DFT results

(110)-oriented Hf2TaAu surface (P4/mmm, No. 123), 7.1 Å thick film / DFT (PBEsol) / work function φ 4.36 eV
CuMnGaSeS2 (P1, No. 1) / N12 (remark: not the ground state; doubtful: it includes the strain energy of another functional's geometry) / formation energy referenced to the Cm phases of CuMnGaS3 and CuMnGaSe3 1.491 meV atom⁻¹
Mg2CoIrSn2 (P-4m2, No. 115) / hybrid DFT (HSE06) / density of states N(E) averaged over approximately EF ± 0.4 eV 0.303 states/eV per atom / isotropic shear modulus μ (Hill approximation) 36.22 GPa / Hill Young's modulus EH 95.50 GPa / formation energy referenced to the P4/nmm phases of MgCoSn and MgIrSn 81.07 meV atom⁻¹ / νH 0.318
(100)-oriented CdHg2Zn2Se5 surface (Imm2, No. 44), 6.2 Å thick film / SG4 (remark: doubtful: it includes the strain energy of another functional's geometry) / surface energy σ 0.28 J/m^2
BaPbHfZrO6 (F-43m, No. 216) / GW (G₀W₀@HSE06) / computed VBM–CBM gap 4.06 eV
Fe2Co3Ni2 (C2/m, No. 12) / MACE-MPA-0 (machine-learned potential) / lowest zone-center optical phonon frequency (negative if imaginary) 139.4 cm-1
Ta4Mo (I4/mmm), (001) surface, 8.2 Å film / DFT (LDA) / density of states N(E) averaged over approximately EF ± 0.2 eV 1.061 states/eV per atom
NbRh (Pmma, No. 51) / DFT (r2SCAN) / mean atomic volume 15.6 Å^3/atom; vs experiment: NbRh (P4/mmm): volume 15.38 Å³/atom (diffraction)
B5P2AsSb2 (P1) / DFT (r2SCAN) / directional harmonic mean hole mass ⟨1/mh*⟩⁻¹ 0.303 m_0 / isotropic shear modulus μ (Hill approximation) 127.4 GPa / Hill Young's modulus EH 290.3 GPa / νH 0.139 / Vickers hardness HV from an empirical formula 19.23 GPa / longitudinal sound speed in the polycrystalline material 7.781 km s⁻¹
chalcopyrite CuBSe2, Pd dopant on a Cu site, with 10% palladium / DD-RSH-CAM (remark: doubtful) / computed widest DOS gap near the Fermi level EF 1.484 eV
(110)-oriented LaHfRh2 surface (P4/mmm, No. 123), 6.9 Å thick film / hybrid DFT (HSE06) / computed VBM–CBM gap 0.00 eV
(010)-oriented Y5HfN6 surface (C2/m, No. 12), 10.1 Å thick film / PET-OMAD-S (machine-learned potential) / surface energy σ 1.97 J/m^2
HfRe2 (P63/mmc) / DFT (LDA) / density of states N(E) averaged over approximately EF ± 0.4 eV 0.882 states/eV per atom
VRh (P2/m, No. 10) / DFT (r2SCAN) / density of states N(E) averaged over approximately EF ± 0.2 eV 0.705 states/eV per atom
(100)-oriented PdCuIn4 surface (I422, No. 97), 6.6 Å thick film / hybrid DFT (HSE06) / computed VBM–CBM gap 0.00 eV
In3GaP2As2 (P-4m2), neutral P vacancy (next to 2 Ga and 2 In), 32-atom cell / hybrid DFT (HSE06) / computed widest DOS gap near the Fermi level EF 0.520 eV / computed E_gap (HOMO-LUMO) 0.000 eV
RhPd (P3m1, No. 156) / PET-OMat-S (machine-learned potential) / mean atomic volume 14.7 Å^3/atom
Gd3Ag3SiGe2 (P-6, No. 174) / hybrid DFT (HSE06) / computed VBM–CBM gap 0.00 eV
Cs3Cl2Br (P-3m1, No. 164), Se dopant on a Br site, 1 out of 4 / DFT (r2SCAN) (remark: doubtful) / maximum local spin moment 0.872 μB
HfZrSnS2Se4 (Cm, No. 8) / r²SCAN+D3(BJ) / directional harmonic mean hole mass ⟨1/mh*⟩⁻¹ 0.295 m_0 / formation energy referenced to the P3m1 phases of Hf2SnS2Se4 and Zr2SnS2Se4 0.333 meV atom⁻¹
Ba2Hf3O8 (C2/m) / DFT (PBEsol) / effective mass of electrons 0.71 m_0
AgCu2Zn3 (P4/mmm, No. 123), neutral antisite Ag on the Zn sublattice (14-fold site), 24-atom host supercell / r²SCAN+rVV10 (remark: doubtful) / density of states N(E) averaged over approximately EF ± 0.4 eV 0.234 states/eV per atom
CsNaTiO3 (Cmcm, No. 63), H dopant on an O site (6-fold site), 1 out of 18 / r²SCAN+D3(BJ)-ATM / computed widest DOS gap near the Fermi level EF 3.446 eV / computed E_gap (HOMO-LUMO) 0.614 eV
TiMo2GaC2 (P63/mmc, No. 194), neutral antisite Ga on the Ti sublattice, 48-atom host supercell, chemical potentials taken from the elemental phases / r²SCAN-L (remark: doubtful: it includes the strain energy of another functional's geometry) / formation enthalpy 5.25 eV
(100)-oriented Zr3SiO surface (Cmcm, No. 63), 5.2 Å thick film / r²SCAN+SOC / work function φ 3.27 eV
HfTiMoCo (F-43m), neutral Mo-on-Hf antisite, 32-atom cell, from the pure elements / DFT (r2SCAN) / formation enthalpy 0.04 eV
Y3PO3 (P-1, No. 2), neutral O vacancy (site 3 of 3), 28-atom host supercell, chemical potentials taken from the elemental phases / hybrid DFT (HSE06) (remark: doubtful: it includes the strain energy of another functional's geometry) / formation enthalpy 6.63 eV
(110)-oriented Ca3AgIn2 surface (P4/mmm, No. 123), 10.5 Å thick film / vdW-DF3-opt2 (remark: doubtful: it includes the strain energy of another functional's geometry) / surface energy σ 0.72 J/m^2
(101)-oriented BaScAs surface (P4/nmm, No. 129), 15.9 Å thick film / hybrid DFT (HSE06) / density of states N(E) averaged over approximately EF ± 0.2 eV 0.662 states/eV per atom
CuNO3 (R-3c, No. 167), Si dopant on a N site, 1 out of 8 / N12 / ΔE_sub -5.95 eV
luzonite (Cu3AsS4), Fe dopant on a Cu site (site 1 of 2), 1 out of 12 / DFT (r2SCAN) / ΔE_sub 0.02 eV
ScNiGa2 (Cmcm, No. 63) / DFT (PBEsol) / ΔHf -0.70 eV per atom